Computed values

Measurements on MnTe2 (Pa-3) find a formation enthalpy of -0.4308 eV/atom (powder, 298 K, EMF with liquid electrolyte). We ran HSE on MnTe2 (P-3m1) (remark: doubtful: it includes the strain energy of another functional's geometry) and found that its energy of formation is -0.34 eV/atom. When ordered Ba0.25Sr0.75ClF (I4mm) is calculated with GGA-PBEsol, the energy of formation is -3.18 eV/atom. We ran r²SCAN+rVV10 on PtNiCuAl3 (Amm2) and found that its energy of formation is -0.51 eV/atom. We ran HSE on Cd4HgZnTe6 (P3m1) and found that its energy of formation is -0.54 eV/atom. We ran SevenNet-l3i5 (machine-learned potential) on HfZr2GeO8 (Cmm2) and found that its energy of formation is -2.88 eV/atom. When LaYGaIn (F-43m) is calculated with GGA-PBEsol, the energy of formation is -0.54 eV/atom. When In2PBi (I-42d) is calculated with r²SCAN, the energy of formation is -0.19 eV/atom. When RuCuAl2 (Fm-3m) is calculated with RPA@r²SCAN, the energy of formation is -0.42 eV/atom.